Measurements on BaTiS3 (hexagonal room-temperature phase, P63cm) find a highest zone-centre phonon of 385 cm⁻¹ (300 K, polarized Raman).
Q: What does PET-OMat-S (machine-learned potential) give for BaTiS3 (Cmmm) (remark: without LO-TO splitting)?
A: The highest zone-center phonon frequency is 338 cm-1.